r²SCAN+D3(BJ) gives Br<sub>2</sub>GaI (space group #2) a reciprocal of the direction-averaged inverse hole effective mass of 0.973 mₑ.

optB88-vdW predicts that CdI2-type Se<sub>2</sub>Sn (+3% [11-20]/[1-100] shear strain) has a calculated band-gap energy of 0.18 eV. In experiments on unstrained Se2Sn (1T layered hexagonal (trigonal), P-3m1), the band gap is 1.21 eV (77.6 K, scanning tunneling spectroscopy).

MACE-MPA-0 (machine-learned potential) gives PdSn (space group Pnma) an average volume per atom of 19.9 Å³/atom. In the lab, it shows a volume of 18.74 Å³/atom (diffraction).

LDA predicts that cubic CTi (+1.5% uniaxial deformation along [001]) has a lowest zone-centre optic mode frequency (negative when imaginary) of 514.9 cm-1.

r2SCAN gives Ag<sub>3</sub>RbTe<sub>2</sub> (space group #164) (biaxial ε<sub>∥</sub> = +1.6%, (0001) plane) an average volume per atom of 36.8 Å³/atom. In experiments on unstrained Ag3RbTe2 (C2/m), the volume is 28.47 Å³/atom (diffraction).

optB88-vdW predicts that Ni<sub>2</sub>PbTi (space group #225) has a DOS within ~0.2 eV of E<sub>F</sub> of 0.675 states/eV per atom and a ⟨v<sub>F</sub>⟩ of 3.221 10⁵ m/s.

BEEF-vdW gives In<sub>3</sub>La<sub>2</sub>Sn (space group #8) a formation energy of -0.52 eV/atom.

PBEsol predicts that BiCaTe<sub>3</sub> (space group #12) has a bulk modulus B<sub>0</sub> of 28 GPa.